## Al1 Ge6 Y2 (C2/m, monoclinic)
r²SCAN results
formation energy per atom: -0.43 eV atom⁻¹

## Fe2 Ge4 La3 Pd2 (Immm, orthorhombic)
r²SCAN results
formation energy per atom: -0.76 eV atom⁻¹

## Ag1 N1 Ti2 (R-3m, rhombohedral)
r²SCAN results
formation energy per atom: -1.02 eV atom⁻¹

## K3Dy2TmSe6 (C2/m)
r2SCAN+rVV10 results
formation energy per atom: -2.05 eV atom⁻¹

## CaPt3P (I4mm)
r²SCAN results
formation energy per atom: -0.95 eV atom⁻¹

## Pd5 Pt6 Sb1 (Immm, orthorhombic)
r²SCAN results
formation energy per atom: -0.12 eV atom⁻¹

## ordered K0.5Li0.5PuCl4 (P2/m, monoclinic)
r2SCAN+rVV10 results
formation energy per atom: -2.34 eV atom⁻¹

## YMnCoGe2 (I-4m2)
r²SCAN results
formation energy per atom: -0.56 eV atom⁻¹

## Ag1 Ba1 Sr1 (C2/m, monoclinic)
r²SCAN results
formation energy per atom: -0.16 eV atom⁻¹

## Mn1 Ta2 Te6 (C2/m, monoclinic)
r2SCAN+rVV10 results
formation energy per atom: -0.40 eV atom⁻¹

## BaGd2ZnO5 (Pnma)
r²SCAN results
formation energy per atom: -3.09 eV atom⁻¹

## Sc3AgN (P4/mbm)
r²SCAN results
formation energy per atom: -1.00 eV atom⁻¹

## Co2 Ge1 O3 (P-1, triclinic)
r2SCAN+U results
formation energy per atom: -1.14 eV atom⁻¹

## B1 In2 O1 Y6 (Fm-3m, cubic)
r²SCAN results
formation energy per atom: -1.08 eV atom⁻¹

## ordered K0.4Na0.6I (C2/m, monoclinic)
r2SCAN+rVV10 results
formation energy per atom: -1.53 eV atom⁻¹

## ordered V2Ga0.5Al0.5 (Cmmm, orthorhombic)
r²SCAN results
formation energy per atom: -0.23 eV atom⁻¹

## La3Ag4Sn4 (Immm)
r²SCAN results
formation energy per atom: -0.65 eV atom⁻¹

## Ge1 Tb1 Ti1 (I4/mmm, tetragonal)
r²SCAN results
formation energy per atom: -0.81 eV atom⁻¹

## Co1 Pt1 (Cm, monoclinic)
r²SCAN results
formation energy per atom: -0.09 eV atom⁻¹
measured: Co1 Pt1 (P4/mmm): formation enthalpy = -25 kJ/mol (thermochemical compilation)

## Cr1 Mg2 O6 Sb1 (P21/m, monoclinic)
r2SCAN+U results
formation energy per atom: -2.37 eV atom⁻¹

## CH5SeSBr3 (P1, triclinic)
r2SCAN+rVV10 results
formation energy per atom: -0.19 eV atom⁻¹

## Sn1 Ti1 Zn1 (Cmmm, orthorhombic)
r²SCAN results
formation energy per atom: -0.22 eV atom⁻¹

## Ac1 H8 Ir1 Na2 (P-3m1, trigonal)
r²SCAN results
formation energy per atom: -0.52 eV atom⁻¹

## As3 Cs6 Ga1 (P21/m, monoclinic)
r2SCAN+rVV10 results
formation energy per atom: -0.62 eV atom⁻¹

## In3 Pd2 Y1 (Immm, orthorhombic)
r²SCAN results
formation energy per atom: -0.65 eV atom⁻¹

## Fe1 H1 O4 P1 (Pnma, orthorhombic)
r2SCAN+U results
formation energy per atom: -1.94 eV atom⁻¹

## Li3 S8 Sc3 Zr1 (R-3m, rhombohedral)
r²SCAN results
formation energy per atom: -1.98 eV atom⁻¹

## MgAlSi (Pnma)
r²SCAN results
formation energy per atom: -0.03 eV atom⁻¹

## In1 Pb2 S5 Sc1 (Cmc21, orthorhombic)
r²SCAN results
formation energy per atom: -1.11 eV atom⁻¹

## As1 Cu1 Pd1 S2 (Cmc21, orthorhombic)
r²SCAN results
formation energy per atom: -0.37 eV atom⁻¹

## Bi1 Co1 Sb1 (Pmn21, orthorhombic)
r²SCAN results
formation energy per atom: 0.07 eV atom⁻¹

## C11H18O3S2 (C2, monoclinic)
r2SCAN+rVV10 results
formation energy per atom: -0.23 eV atom⁻¹